DFT results

1. orthorhombic SiSe2 in #72: PET-OMat-S+D3(BJ) (machine-learned potential) (remark: doubtful: it relaxed to a cell whose proportions differ from the given one's by over 8%) volume 27.1 Å³ per atom [experiment: volume 28.28 Å³/atom (diffraction)]
2. tetragonal MgB2GeN4 in #121: r2SCAN elastic constant C33 479.2 GPa, elastic constant C44 177.7 GPa, polycrystalline Poisson's ratio ν (Hill average) 0.248, polycrystalline longitudinal sound velocity 10.34 km s⁻¹, polycrystalline transverse sound velocity 5.982 km s⁻¹, Debye temperature derived from elastic moduli 969.3 K
3. cubic Pb3GeO in #221: LAK calculated E_gap 0.00 eV
4. monoclinic Cd3Y4Fe2 in #10, spin-restricted: vdW-DF-cx near-Fermi-level density of states (DOS, window half-width ≈ 0.4 eV) 0.995 states/eV per atom
5. HfAuCuIn in F-43m, on the lattice of HfPdCuIn: PBEsol+SOC (remark: doubtful) average Fermi velocity 6.911 10⁵ m/s
6. MoIr3 in P63/mmc: HSE03 near-Fermi-level density of states (DOS, window half-width ≈ 0.2 eV) 0.540 states/eV per atom
7. Sr2ZnGeN in P21/m: PBEsol near-Fermi-level density of states (DOS, window half-width ≈ 0.2 eV) 0.519 states/eV per atom, GH 27.15 GPa, Hill-averaged Young's modulus 69.21 GPa, polycrystalline Poisson's ratio ν (Hill average) 0.274, polycrystalline longitudinal sound velocity 4.262 km s⁻¹, polycrystalline transverse sound velocity 2.377 km s⁻¹
8. SnVMoS6 in P3m1, at 3 GPa: rev-vdW-DF2 cell parameter a 3.367 Å, lattice parameter c 16.52 Å, volumetric mass density 4.689 g/cc, mean nearest-neighbor separation 2.442 Å, shortest bond length from Mo to its first coordination sphere 2.442 Å, longest Mo–neighbour distance in the first coordination sphere 2.442 Å
9. orthorhombic PtAu in #65: mBEEF volume 15.9 Å³ per atom
10. tetragonal Lu5Ru4In in #123, lattice parameters set to Sc5Ru4In values: r2SCAN mean nearest-neighbor separation 2.789 Å, mean first-shell distance ⟨R⟩ for the Lu site 2.939 Å
11. trigonal Fe5Pb in #164: AM05 near-Fermi-level density of states (DOS, window half-width ≈ 0.2 eV) 0.695 states/eV per atom, spin polarization near EF -31.86 %, highest spin moment of any atom 2.569 Bohr magnetons
12. orthorhombic ordered MgS0.25Se0.5Te0.25 in #25, pressure: 2 GPa: r2SCAN cell parameter a 4.193 Å, unit-cell edge length b 8.443 Å, lattice parameter c 5.844 Å, volumetric mass density 3.330 g/cc, mean nearest-neighbor separation 2.512 Å, average Mg-site bond length (4 nearest neighbors) 2.567 Å
13. monoclinic SbGaO3 in #8: LDA (VWN) me* 0.40 m_e
14. orthorhombic TaS2 in #42, lattice parameters set to CrS2 values: EV93 near-Fermi-level density of states (DOS, window half-width ≈ 0.2 eV) 0.789 states/eV per atom, average Fermi velocity 2.728 10⁵ m/s
15. tetragonal Na3SeO4F in #140: WC (remark: doubtful) directionally averaged hole effective mass (harmonic mean) 2.361 m_e
16. tetragonal Pt5Zn in #123: r2SCAN+rVV10 (remark: doubtful: it includes the strain energy of another functional's geometry) formation energy -0.21 eV atom⁻¹
17. monoclinic C5H8NO3PSe in #14: r2SCAN+D3(BJ) volume 10.4 Å³ per atom
18. monoclinic Pt3Ag7 in #12, +1.5% isotropic strain within the (001) plane: v2-sregTM near-Fermi-level density of states (DOS, window half-width ≈ 0.2 eV) 0.334 states/eV per atom
19. Cd2SeTe in P3m1, +4.5% shear strain between [0001] and [11-20]: PBEsol strain energy 2.304 meV per atom, σ_shear 0.529 GPa
20. monoclinic Ga2TeSe4 in #12: DD-RSH-CAM calculated Eg (direct) 2.169 eV
21. Ca2HfNb3Ir4 in C222, at 2 GPa: PBEsol volume 20.2 Å³ per atom
22. tetragonal Nb2WGe2 in #127: PBEsol+DMFT calculated E_gap 0.00 eV
23. tetragonal ordered Sr3Sn0.5Si0.5O in #123: r2SCAN volumetric mass density 4.417 g/cc, mean nearest-neighbor separation 2.757 Å, cell parameter a 7.211 Å, lattice parameter c 5.093 Å, average Sr-site bond length (2 nearest neighbors) 2.549 Å
24. tetragonal NaLiHgTe2 in #119: PET-MAD-S 1.6 (machine-learned potential) formation energy -0.72 eV atom⁻¹
25. monoclinic ordered Hf0.5Ti0.5Si0.5Ge0.5 in #11: optB88-vdW near-Fermi-level density of states (DOS, window half-width ≈ 0.2 eV) 0.437 states/eV per atom
26. monoclinic Ni4AuIn in #12: r2SCAN-L (remark: doubtful: it includes the strain energy of another functional's geometry) formation energy 0.03 eV atom⁻¹
27. MgZnMo2N4 in P-3m1: LDA calculated Eg (direct) 1.732 eV
28. HfZrN2O in I4mm: SevenNet-0+D3(BJ) (machine-learned potential) formation energy -2.12 eV atom⁻¹
29. monoclinic W5Mo7 in #10, -2% isotropic strain within the (001) plane: MS2 (remark: doubtful) near-Fermi-level density of states (DOS, window half-width ≈ 0.4 eV) 0.529 states/eV per atom
30. monoclinic Ta3MnO8 in #8, lattice parameters set to V3MnO8 values: HSE06 highest spin moment of any atom 3.872 Bohr magnetons
31. orthorhombic SeO2 in #19: HSE06+BSE lowest direct exciton binding energy 1.072 eV, first bright exciton energy EX 3.870 eV, real part of the complex refractive index at 589 nm with excitonic effects 2.178 [experiment: SeO2 (P42/mbc): refractive index 1.76 (at 589 nm)]
32. tetragonal Ca2NiAsO6 in #87: PBE+U formation energy -2.23 eV atom⁻¹